DFT results

DFT (r2SCAN) run on triclinic AuGaZrO4 (space group P1) finished: formation energy = -2.27 eV/atom
DFT (r2SCAN) run on orthorhombic Hf3TiN5 (space group Cmcm) finished: magnetic moment = 0.00 μB/atom
r2SCAN+U+rVV10 run on triclinic Y2BiNiO6 (space group P1) finished: largest atomic moment = 1.69 μB, magnetisation = 0.00 T, lead of parallel spins over the best other order = -2 meV per magnetic atom
a learned potential, on a structure that the potential relaxed and DFT didn't run on trigonal K2NiP (space group P-3m1) finished: volume by a learned potential, on a structure that it relaxed and DFT didn't = 27.98 Å³ per atom, formation energy by a learned potential, on a structure that it relaxed and DFT didn't = -0.319 eV per atom, energy above rivals by a learned potential, on a structure that it relaxed and DFT didn't = 43 meV per atom
r2SCAN+U+rVV10 run on SnVF4 (space group P21/c) finished: density = 4.73 g/cm³, energy above competing phases = 29 meV/atom
DFT (r2SCAN) run on triclinic Ba2MnAlN3 (space group P-1) finished: theoretical least direct gap = 0.96 eV
r2SCAN+U run on monoclinic titanium(III) oxide (Ti2O3) (space group C2/c) finished: shear modulus = 75 GPa, Young's modulus = 200 GPa [expt.: Ti2O3 (R-3c): shear modulus = 94.5 GPa]
hybrid DFT (HSE06) run on monoclinic RbLaReTcO6 (space group C2/m) finished: volume = 12.6 Å³/atom
r2SCAN+rVV10 run on tetragonal MgZnSnSiAs4 (space group I-4) finished: magnetic moment = 0.00 μB/atom
DFT (r2SCAN) run on tetragonal Ti2Zn3Si (space group P4/mmm) (remark: the magnetic order is undecided) finished: largest atomic moment = 0.50 μB, magnetisation = 0.06 T, size of the spin polarisation at Fermi level = 12 %, lead of parallel spins over the best other order = -1 meV per magnetic atom
DFT (r2SCAN) run on monoclinic CaAuGaO4 (space group P21/c) finished: density = 7.07 g/cm³, energy above competing phases = 85 meV/atom, cohesive energy = 4.58 eV/atom
DFT (r2SCAN) run on triclinic Rb2W2O3(O2)4·3H2O(010) (space group P-1) finished: surface energy = 0.23 J/m2
DFT (r2SCAN) run on orthorhombic ScB2C2 (space group Pbam) finished: volume = 9.2 Å³/atom
PBEsol+DMFT at 600 K with a fixed double counting run on hexagonal TiMn2 (space group P63/mmc), double counting: fixed, bands: pbesol, kelvin: 600 finished: magnetic ions' share of the states at the poorer edge of the gap by DMFT, taken as 0 if there is no gap or a wide band sets it = 0.00 %, mean lasting moment of the Mn atoms by DMFT = 0.94 μB
DFT (r2SCAN) run on hexagonal magnesium boron nitride(11-20) finished: surface energy = 1.20 J/m2
DFT (r2SCAN) run on V8MoGe (space group P2/m), (112) surface finished: work function = 4.58 eV
hybrid DFT (HSE06) run on Ruddlesden–Popper Sr3Ti2O7 finished: theoretical least direct gap = 3.73 eV
DFT (r2SCAN) run on monoclinic Li3NbO3 (space group P21/c) finished: magnetic moment = 0.00 μB/atom
r2SCAN+U run on orthorhombic KCoO2 (space group Pna21) finished: volume = 15.2 Å³/atom [expt.: KCoO2 (P4/nmm): volume = 14.36 Å³/atom (diffraction)]
r2SCAN+rVV10 run on Fe3PtB2 (space group Amm2) finished: formation energy = -0.22 eV/atom
DFT (r2SCAN) run on orthorhombic YZn4Ge2 (space group Cmc21) finished: formation energy = -0.30 eV/atom
r2SCAN+U run on orthorhombic CaFeRuO4 (space group Pmc21) finished: density = 5.74 g/cm³, energy above competing phases = 56 meV/atom, states at Fermi level = 0.08 per eV per atom
DFT (r2SCAN) run on orthorhombic Rh2IrSn (space group Pmmn) finished: shear modulus = 80 GPa, Young's modulus = 216 GPa
r2SCAN+rVV10 run on rhombohedral Pd2Se3 (space group R-3), no spin finished: density = 7.34 g/cm³, cohesive energy = 3.70 eV/atom, states at Fermi level = 0.538 per eV per atom
r2SCAN+rVV10 run on orthorhombic ZrMo2O7 (space group Cmmm) finished: theoretical band gap = 0.00 eV
DFT (r2SCAN) run on monoclinic CrTa5N3 (space group Cm) finished: formation energy = -0.89 eV/atom
DFT (r2SCAN) run on monoclinic Y5B (space group P21/c) (remark: the magnetic order is undecided) finished: largest atomic moment = 0.41 μB, magnetisation = 0.14 T, size of the spin polarisation at Fermi level = 12 %, lead of parallel spins over the best other order = -1 meV per magnetic atom
r2SCAN+U run on monoclinic FrFe2Cl7 (space group P21/m) finished: largest atomic moment = 3.99 μB, magnetisation = 0.00 T, lead of parallel spins over the best other order = -2 meV per magnetic atom
r2SCAN+U run on monoclinic FePtInO5 (space group Cm) finished: formation energy = -1.41 eV/atom
DFT (PBEsol) run on La2Ru3Ge (space group R-3m), (0001) surface finished: work function = 2.66 eV
DFT (r2SCAN) run on Ca2Al5F19 (space group P21/m) finished: density = 3.29 g/cm³, energy above competing phases = 30 meV/atom, cohesive energy = 5.42 eV/atom
DFT (r2SCAN) run on Na2BeO2 (space group Ibam), (010) surface finished: surface energy = 0.68 J/m2